According to hybrid DFT (HSE06), Na2ZnGeCl6 (R3) has a calculated smallest direct gap of 4.766 eV.
As measured, ZnTiO3 (R-3) has a band gap of 3.06 eV. According to hybrid DFT (HSE06), LN-type zinc metatitanate has a calculated smallest direct gap of 4.650 eV.
At the r2SCAN+D3(BJ) level, NbSe2H (R3m) (on the lattice of NbS2H) shows a calculated smallest direct gap of 2.044 eV.
At the DD-RSH-CAM level, SrAlGaSe4 (Ama2) (keeping the BaAlGaSe4 lattice) shows a calculated smallest direct gap of 4.229 eV.
According to evGW0@r2SCAN, thallium bismuth ditelluride (R3m) has a calculated smallest direct gap of 1.037 eV.
At the hybrid DFT (HSE06) level, CsZnSb (P63/mmc) shows a calculated smallest direct gap of 1.077 eV.
According to hybrid DFT (HSE06), Au3NbSeTe3 (R3m) has a calculated smallest direct gap of 1.916 eV.
According to SCAN0, K4SiCN4 (C2/m) has a calculated smallest direct gap of 3.300 eV.
According to HSE03, CaGa2SiN4 (I-42m) has a calculated smallest direct gap of 3.251 eV.
According to HSE06+D3(BJ), Sc6S2Se2Te5 (C2/m) has a calculated smallest direct gap of 1.377 eV.
At the HSE06+D3(BJ) level, SNF (P-421c) (at 4 GPa) shows a calculated smallest direct gap of 5.170 eV.
According to HSE12s, P2Se3 (P-3m1) (on the lattice of As2Se3) has a calculated smallest direct gap of 0.840 eV.
According to DD-RSH-CAM, Cs4BeSb2 (R-3m) has a calculated smallest direct gap of 2.387 eV.
According to r2SCAN+D3(BJ), InGaSeTe (P3m1) (ε_biax = -1.5% in the (0001) plane, all other strains zero) has a calculated smallest direct gap of 0.654 eV.
According to DFT-PBEsol, K2PtCl6-type rubidium hexachlorotitanate(IV) has a calculated smallest direct gap of 2.138 eV.
At the HISS level, Cs4Au4Se2TeS (Imm2) shows a calculated smallest direct gap of 2.974 eV and a hole mass (harmonic mean over directions) of 0.742 m_e.
At the DSH level, Cs2SrF4 (I4/mmm) (at a pressure of 1 GPa) shows a calculated smallest direct gap of 11.46 eV.
According to DFT (r2SCAN), Zn2HfO4 (C2/m) has a calculated smallest direct gap of 3.320 eV.
In experiments on ScCuO2 (3-layer polytype, R-3m), the optical gap is 3.88 eV (powder, UV-vis absorption spectra). At the mBEEF level, 2H-ScCuO2 (P63/mmc) shows a calculated smallest direct gap of 2.712 eV.
According to mTASK, SrMgPCl (P3m1) has a calculated smallest direct gap of 4.231 eV.
According to HSEsol, ZnGeO3 (Amm2) (+2% uniaxial strain along [010]) has a calculated smallest direct gap of 3.202 eV.
At the hybrid DFT (HSE06) level, MgBeSn2P4 (I-4) shows a calculated smallest direct gap of 1.958 eV.
According to M11, Pb2MgSSe2 (Imm2) has a calculated smallest direct gap of 5.942 eV.
According to DD-RSH-CAM, TiSnO4 (I-4m2) has a calculated smallest direct gap of 5.661 eV.